According to HSE06, a neutral missing O atom (next to 4 Mg and 2 Zn) in ordered Mg0.75Zn0.25O (C2/c, No. 15) (32-atom supercell, elemental reference states) (remark: doubtful: it includes the strain energy of another functional's geometry) has a formation energy E_f of 5.75 eV.

At the HSE12s level, the (110) surface of Pt3Ag7 (Pmm2) (6.9 Å film) shows a theoretical E_gap of 0.00 eV.

At the SevenNet-l3i5 (machine-learned potential) level, FeGeY (I4/mmm, No. 139) shows a formation enthalpy of -0.59 eV per atom.

At the PBEsol level, a Sb substitutional on Se in CuGdOSe (P4/nmm, No. 129) (sublattice concentration 1/8) shows a lattice constant a of 3.884 Å, a cell length c of 8.701 Å, an average of the 4 shortest interatomic distances from the doping site of 2.553 Å and a change in average atomic volume of 1.968 %.

According to r2SCAN+D3(BJ)-ATM+SOC, Hf2ZrSnS8 (C2/m) has a formation enthalpy of -1.53 eV per atom.

According to r2SCAN, a Pt substitutional on Ni (next to 1 Co and 11 Ni) in CoNi8 (I4/mmm, No. 139) (sublattice concentration 1/24) has a lattice constant a of 7.423 Å, a cell length c of 3.516 Å, an average of the 12 shortest interatomic distances from the doping site of 2.521 Å and a change in average atomic volume of 2.094 %.

According to BEEF-vdW, the (10-10) surface of CaHgSn (P63mc) (12.5 Å film) has a density of states within about 0.2 eV of the Fermi energy of 0.433 states/eV per atom.

At the HSE06 level, a P substitutional on C (next to 6 Zr) in ordered Hf1.5Zr1.5CN2 (P3m1, No. 156) (sublattice concentration 1/6) shows a density of states within about 0.4 eV of the Fermi energy of 0.226 states/eV per atom.

At the HSEsol level, a Mg substitutional on In in Hf5In2Nb (C2/m, No. 12) (sublattice concentration 1/8) shows a density of states within about 0.4 eV of the Fermi energy of 0.608 states/eV per atom.

At the PET-MAD-S 1.6 (machine-learned potential) level, BaPtTi (P4/nmm, No. 129) shows a wavenumber of the lowest-lying optical phonon at the Brillouin zone centre (negative if imaginary) of 64.20 cm⁻¹.

According to mBEEF, the (010) face of CdMgTe3Zn (Cm, No. 8) (8.9 Å slab) has an electron affinity of 3.52 eV.

According to HSE06, the (10-10) face of PtSc6Te2 (P-62m, No. 189) (20.1 Å slab) has a theoretical E_gap of 0.00 eV.

According to AM05+SOC, Co3FeMnNi2Pt (P2/m, No. 10) has a density of states within about 0.4 eV of the Fermi energy of 1.190 states/eV per atom, a maximum local spin moment of 3.184 μ_B and a magnitude of the largest atomic orbital magnetic moment of 0.079 μ_B.

At the r2SCAN level, ClFr2H (R-3m, No. 166) shows a lattice constant a of 4.829 Å and a cell length c of 23.97 Å.

At the HSE06 level, AsHSr (P21/m, No. 11) shows a theoretical smallest direct gap of 1.395 eV and a harmonic average of the effective mass of holes over crystal directions of 0.274 m0.

According to r2SCAN+SOC, the (010) face of In2La2Pd (C2/m, No. 12) (8.0 Å slab) has an E_vac − EF of 2.94 eV.

At the AM05 level, ordered InSn0.5Si0.5O3 (P31m, No. 157) shows an effective mass of electrons of 0.24 m0.

At the r2SCAN level, ordered CdAs1.25P0.75 (P1, No. 1) shows an atomic volume of 26.0 Å³ per atom.

At the HSE06 level, the (100) face of Ag2BaBi2 (P4/nmm, No. 129) (7.4 Å slab) (remark: doubtful: it includes the strain energy of another functional's geometry) shows a surface energy σ of 0.54 J m⁻².

As measured, InNbO4 (P2/c) has a = 4.836, b = 5.771, c = 5.144 Å (powder X-ray diffraction, on the paper's own axes). At the PBEsol level, monoclinic indium niobate shows a lattice constant a of 4.842 Å, a lattice constant b of 5.785 Å, a cell length c of 5.131 Å, a density of 6.280 g/cm^3, a mean nearest-neighbor separation of 1.947 Å and a conventional-cell β of 91.02 °.

At the HISS level, CdHg2SeTe2 (I-4m2, No. 119) shows a theoretical maximum bandgap in the neighbourhood of the Fermi energy of 0.670 eV and a theoretical energy gap between occupied and unoccupied states of 0.670 eV.

At the HSE06 level, a Mo substitutional on Nb in C3HfNb2 (P-3m1, No. 164) (sublattice concentration 1/8) shows a density of states within about 0.4 eV of the Fermi energy of 0.214 states/eV per atom.

At the HSEsol level, neutral Ir on the In site (7-fold site) in In7Ir3 (Im-3m, No. 229) (40-atom supercell) (remark: doubtful) shows a theoretical energy gap between occupied and unoccupied states of 0.069 eV and a net spin magnetic moment per cell of 3.995 μ_B.

At the OFR2 level, a Sb substitutional on vanadium in Cu3Au-type Ir3V (sublattice concentration 1/8) shows a density of states within about 0.4 eV of the Fermi energy of 0.608 states/eV per atom.